WC-type ZrS / HSEsol / calculated E_g 0.0 eV; vs measured: ZrS (NaCl type, Fm-3m): band gap 0 eV (a metal, no gap)
GdN (space group Fm-3m) / PBE / largest site-resolved magnetic moment 6.86 μB / μ_0M_s 2.64 T / absolute DOS spin polarization at E_F 100 % / energy change from FM to the most stable non-FM ordering 4 meV per magnetic atom; vs measured: saturation moment per atom 3.5 μB; GdN (Fm-3m): ordered moment 7 μB (film, 79.4 nm, for Gd, SQUID saturation magnetisation)
cubic Cs2PbSnF6 (space group No. 225) / r²SCAN / average volume per atom 22 Å³/atom
Ca3Mn4Sc2O11 (space group C2/m) / r2SCAN+U / largest site-resolved magnetic moment 4.15 μB / μ_0M_s 0.00 T / energy change from FM to the most stable non-FM ordering -13 meV per magnetic atom
ThTi2O6 (space group C2/c) / PBE / total magnetic moment per atom 0.0 μB per atom
orthorhombic MnI2 (space group No. 58) / HSE06 / calculated E_g (direct) 3.34 eV / ρ_calc 4.99 g/cm³; vs measured: MnI2 (CdI2 type, P-3m1): density 5.01 g/cm³ (from X-ray lattice parameters, X-ray diffraction); MnI2 (P-3m1): band gap 4.4 eV (film, 1 layer, scanning tunnelling microscopy and spectroscopy)
PbMn2O4 (space group Ama2) / the learned potential PET-OMATPES, at its own relaxed structure and not DFT's / equilibrium volume predicted by a machine-learned interatomic potential 12.43 Å³/atom / E_f (MLIP energies, MLIP-relaxed geometries) -1.808 eV/atom / energy relative to competing phases from a machine-learning potential at its own optimized geometries 51 meV atom⁻¹
monoclinic Fe(OH)2F (space group No. 9) / r²SCAN / largest altermagnetic band splitting 0.15 eV / average AM spin splitting 0.036 eV / energy of the lowest non-altermagnetic order relative to the lowest altermagnetic order 41.7 meV per magnetic atom
orthorhombic ScReC2 (space group No. 62) / r²SCAN / average volume per atom 11 Å³/atom
tetragonal TlNi2S2 (space group No. 139) / r²SCAN / formation energy per atom -0.4 eV/atom
orthorhombic MnO(OH) (space group No. 62) / r2SCAN+rVV10 / largest site-resolved magnetic moment 3.20 μB / μ_0M_s 0.00 T / energy change from FM to the most stable non-FM ordering -66 meV per magnetic atom
cubic perovskite KCoF3, element: Co / r2SCAN+U+V / average linear-response Hubbard U (r2SCAN) 6.46 eV / average metal–ligand intersite Hubbard V from linear response (r2SCAN) 1.36 eV
monoclinic RbOsOF4 (space group No. 12) / r2SCAN+rVV10 / ρ_calc 5.97 g/cm³ / energy above the convex hull of competing phases -23 meV atom⁻¹ / energy of cohesion 4.52 eV/atom
rhombohedral ZnAl2S4 (space group No. 166) / r2SCANh / calculated E_g (direct) 2.73 eV / ρ_calc 2.86 g/cm³; vs measured: ZnAl2S4 (wurtzite, P63mc): density 2.727 g/cm³ (prepared at 1100 C, X-ray diffraction)
Yb4Ge2O (space group I4/mmm) / r²SCAN / average volume per atom 22 Å³/atom
KFe2InO5 (space group C2/c) / r2SCAN+U / formation energy per atom -1.8 eV/atom
tetragonal CsSrBrCl2 (space group No. 127) / r2SCAN+rVV10 / formation energy per atom -2.5 eV/atom
RbV2HTe2 (space group P4/mmm) / r2SCAN+rVV10 / modulus of rigidity 29 GPa / Young's modulus E 69 GPa
tetragonal Fe2O(AsO4) (space group No. 141) / r²SCAN / ρ_calc 4.58 g/cm³ / energy above the convex hull of competing phases 55 meV atom⁻¹ / energy of cohesion 4.78 eV/atom / electronic density of states at the Fermi level N(E_F) 0.12 per eV per atom
monoclinic Cu2SiS3, compare: mixture / LDA against the same mixture / E(compound) − E(competing-phase mixture) in DFT-LDA -6 meV atom⁻¹
monoclinic Ca2TiReO6 (space group No. 14) / r²SCAN / ρ_calc 5.96 g/cm³
orthorhombic La2SeS2 (space group No. 62), gap: G0W0, wavelength: 589, thickness: 500 / an independent-particle absorption spectrum (r2SCAN, shifted to G0W0's gap) / calculated absorption onset offset E_onset − E_g 0.77 eV / index of refraction n for 589 nm light 2.78 / birefringence at 589 nm 0.055
orthorhombic Mn2CoH7 (space group No. 44) / r²SCAN / total magnetic moment per atom 0.0 μB per atom
tetragonal SrNi2Sb2 (space group No. 139) / r²SCAN / calculated E_g 0.0 eV